Simulation summary

* aluminum orthoniobate (No. 13): HSE theoretical minimum direct band gap 4.90 eV
* Tl2(C3H6)(B12H12) (P3): HSE theoretical minimum direct band gap 5.56 eV
* In(TeO$_3$)F (No. 14): HSE theoretical minimum direct band gap 4.98 eV, theoretical fundamental gap including spin–orbit effects 4.83 eV
* Rb$_2$HgS$_2$ (No. 55): HSE theoretical minimum direct band gap 3.20 eV
* Rb$_2$Ga$_{12}$Se$_{13}$ (No. 174): HSE theoretical minimum direct band gap 2.63 eV
* chromic sulfide (No. 12): HSE theoretical minimum direct band gap 1.06 eV [experiment: Cr2S3 (R-3): band gap 0.98 eV (powder, UV-Vis absorption)]
* Zn$_7$Se$_5$Br$_4$ (No. 119): HSE theoretical minimum direct band gap 2.85 eV
* Ba$_2$SeO$_5$ (No. 107): HSE theoretical minimum direct band gap 3.86 eV